Calculations on GaAgSeS in No. 24 (1/1 superlattice) with PBE+D3(BJ) yield a theoretical bandgap energy of 0.63 eV. As measured, GaAgSeS (alloy, I-42d) has a band gap of 2.33 eV (nanostructure, UV-vis absorption edge extrapolation). Calculations on ordered Zr₀.₅Ti₀.₅SeS in No. 156 (4/4 superlattice) with LDA yield a theoretical bandgap energy of 0.00 eV. With LDA, we obtain for SnZrS₂TeSe in No. 156 (2/2 superlattice) a theoretical bandgap energy of 0.00 eV. Calculations on an ultrathin sheet of zirconium(IV) telluride (ZrTe₂) (180°-twisted bilayer, Te-on-Te stacking) with optB88-vdW yield a theoretical bandgap energy of 0.00 eV. Calculations on antifluorite disodium selenide in No. 225 with r2SCAN yield a theoretical bandgap energy of 2.70 eV. Calculations on ordered Cd₀.₇₅Hg₀.₂₅S₀.₅Te₀.₅ in No. 156 with PBEsol0 yield a theoretical bandgap energy of 0.85 eV. With PBEsol, we obtain for SnZrSe₂S₂ in No. 35 (4/4 superlattice) a theoretical bandgap energy of 0.00 eV. Calculations on a sheet of Ga2SeS (two layers, turned 180°, S over Ga) with r²SCAN+rVV10 yield a theoretical bandgap energy of 2.08 eV. With optB86b-vdW+U, we obtain for CdCuKS₂ in No. 119 a theoretical bandgap energy of 1.38 eV. With GW (G0W0 from PBE), we obtain for ordered Ga₀.₅Al₀.₅N in No. 31 a theoretical bandgap energy of 4.11 eV. Calculations on ScNbRuFe in P4mm with PBEsol yield a theoretical bandgap energy of 0.00 eV. Calculations on LiSbS3 in R3c with PBEsol yield a theoretical bandgap energy of 0.52 eV. With HSE03, we obtain for PrSbTe in No. 129 a theoretical bandgap energy of 0.00 eV. Calculations on LaYO3 in P-3m1 (2 + 2 superlattice) with HSE06@PBE yield a theoretical bandgap energy of 5.76 eV. Calculations on ScInAlN3 in P3m1 with PBE yield a theoretical bandgap energy of 1.71 eV. With PW91, we obtain for CrHfCN in No. 156 (remark: not the ground state) a theoretical bandgap energy of 0.00 eV.